B3LYP predicts that zinc blende tin carbide has a calculated minimum direct band gap of 1.752 eV.

GW (G₀W₀@PBEsol) predicts that FeSi-type ruthenium monosilicide (remark: doubtful: the step to a band edge, which was taken from another method's bands, may not hold here) has a calculated minimum direct band gap of 0.410 eV. When it is measured, the band gap is 0.31 eV (activated resistivity).

HSE06@PBE predicts that a sheet of GeSb2SeTe3 has a calculated minimum direct band gap of 0.770 eV.

DFT (PBEsol) gives InSc3N4 in Pm (on the lattice of InGa3N4) a calculated minimum direct band gap of 3.214 eV.

DFT (r2SCAN) predicts that H<sub>2</sub>Zn<sub>2</sub>SiO<sub>5</sub> in Imm2 has a calculated minimum direct band gap of 4.008 eV.

GW (G₀W₀@PBE) gives galena (PbS) in Fm-3m (-1.5% uniaxial strain along [001]) a calculated minimum direct band gap of 0.563 eV. Measurements on unstrained PbS (rocksalt, Fm-3m) find a smallest direct gap of 0.41 eV (300 K).

HSE06@PBE gives ordered In<sub>0.5</sub>Ga<sub>0.5</sub>N in Cm (+1.5% axial strain in the [010] direction) a calculated minimum direct band gap of 1.338 eV. In the lab, In0.5Ga0.5N (alloy, wurtzite, P63mc) shows a band gap of 1.75 eV (film, 295 K, optical absorption).

PBE+SOC gives silica in Fd-3m a calculated minimum direct band gap of 5.400 eV. In the lab, SiO2 (P42/mnm) shows an optical gap of 8.75 eV (single crystal, 290 K, optical absorption threshold).